Computed values

r²SCAN run on La2Pt3CuP4 (space group P-4m2) finished: ε″ (interband, 0.5 eV) = 53, ε″ (interband, 0.75 eV) = 36, ε″ (interband, 1 eV) = 31, ε″ (interband, 1.25 eV) = 19, ε″ (interband, 1.5 eV) = 16, ε″ (interband, 2 eV) = 12
r2SCAN+rVV10 run on LaY5Te6 (space group C2/m) finished: bandwidth of hyperbolic dispersion = 0.00 eV, mean imaginary dielectric constant ε₂ due to interband transitions at wavelengths of 800 to 2500 nm = 4.4
r2SCAN+U+rVV10 run on MnO2 (space group R-3m) finished: mean atomic volume = 11.5 Å3/atom; vs experiment: MnO2 (P42/mnm): volume = 9.24 Å³/atom (diffraction)
r2SCAN+rVV10 run on ZrTeSeS (space group P21/m) finished: density of states at the Fermi energy = 0.057 per eV per atom
r²SCAN run on Ca2YCu (space group P4mm) finished: worst-axis resistivity scaling figure of merit ρ0 × λ = 26.4 ×10⁻¹⁶ Ω m², transport spin polarization = 6 %
r²SCAN run on BaIrSn3 (space group I4mm) finished: average QTAIM atomic volume of Ba = 26.7 Å^3, average QTAIM atomic volume of Ir = 27.6 Å^3, average QTAIM atomic volume of Sn = 26.4 Å^3
r²SCAN run on Ca2CoGa4Ir3 (space group P-4m2), 193Ir Mössbauer effect finished: ⟨δ⟩ relative to Ir metal = 0.87 mm/s
r²SCAN run on Cu6AgSn (space group P-6m2) finished: volume-normalised absorption cross-section of a small spherical particle in water over 400–700 nm = 21 μm²/μm³, volume-normalised absorption cross-section of a small spherical particle in water over 700–1350 nm = 2.1 μm²/μm³
r2SCAN+U run on CuO6Pd2Pt (space group Cmmm) finished: worst-axis resistivity scaling figure of merit ρ0 × λ = 240 ×10⁻¹⁶ Ω m², transport spin polarization = -29 %
r2SCAN+rVV10 run on Tl2La2PaS6 (space group C2/m) finished: hole eff. mass (b direction) = 23 m_e, hole band mass in a direction inclined at 3° to [100] = 25 m_e
r2SCAN+rVV10 run on Br6Ge2Pb (space group C2/m) finished: nearest-neighbour Ge–Br distance = 2.75 Å, nearest-neighbour Pb–Br distance = 3.00 Å
r2SCAN+U shifted to the HSE06 gap run on CoO6Pb2Te (space group P-1) finished: n∞ = 2.28, high-frequency dielectric constant = 5.20, RI at 589 nm = 2.36, long-wavelength refractive-index anisotropy = 0.011, double refraction for 589 nm light = 0.014, Abbe value = 23
r²SCAN run on AgSbO3 (space group C2/m), 121Sb Mössbauer spectrum finished: Sb IS vs. InSb = 7.54 mm/s, electric quadrupole interaction parameter eQV_zz for antimony = -1.91 mm/s, principal component of the electric field gradient at the antimony site = 4.36 ×10²¹ V/m², ηQ(Sb) = 0.65
r2SCAN+U run on FeO11P4 (space group P-1) finished: bulk modulus K = 31 GPa
r2SCAN+rVV10 run on Br7Li2Pu2 (space group P-1) finished: magnetic moment = 1.00 Bohr magnetons per atom
r2SCAN+rVV10 run on La8GeSe4S3 (space group R-3m) finished: formation energy = -2.21 eV/atom
r2SCAN+rVV10 run on Cl6HgTh (space group R-3) finished: electron effective mass mn* (density of states) = 3.1 m_e, effective density of states in the conduction band at 300 K = 1.4e+20 cm^-3, spacing of the two lowest CBs = 1.53 eV, mh* = 4.7 m_e, density of states effective mass of holes = 12 m_e, NV (300 K) = 1e+21 cm^-3
r²SCAN run on O2Si (space group C2/c) finished: formation energy = -3.01 eV/atom; vs experiment: O2Si (cristobalite): formation enthalpy = -909.5 kJ/mol, or -3.142 eV/atom (298 K)
r2SCAN+U run on Li4V2OF7 (space group Cm) finished: formation energy = -3.01 eV/atom
r2SCAN+rVV10 run on C4H10AuO2PSe2 (space group Iba2) finished: hole effective mass along the c axis = 0.21 m_e, m*h,a = 3.2 m_e
r²SCAN run on CsPd2Hg (space group R-3m) finished: ε″ (interband, 0.5 eV) = 8.6, ε″ (interband, 0.75 eV) = 4.2, ε″ (interband, 1 eV) = 5.3, ε″ (interband, 1.25 eV) = 6.3, ε″ (interband, 1.5 eV) = 6.1, ε″ (interband, 2 eV) = 6.9
r²SCAN run on MnNbPd6 (space group P4/mmm) (remark: metallic, and in good metals electrons carry most of the heat) finished: B/G ratio = 2.22, speed of longitudinal sound waves = 5.21 km s⁻¹, speed of sound (transverse waves) = 2.76 km s⁻¹, average sound velocity = 3.09 km s⁻¹, TD = 372 K, glass limit of κ_lat = 0.98 W/m·K
r²SCAN run on BBe2F2KO3 (space group R32) finished: average partial charge on potassium by Bader partitioning = 0.91 e, average partial charge on beryllium by Bader partitioning = 1.77 e, average partial charge on boron by Bader partitioning = 2.43 e, average partial charge on oxygen by Bader partitioning = -1.69 e, average partial charge on fluorine by Bader partitioning = -0.90 e
r²SCAN run on MnFeAl2 (space group Pmmm) finished: ε″ (interband, 3 eV) = 17, ε″ (interband, 5 eV) = 9.9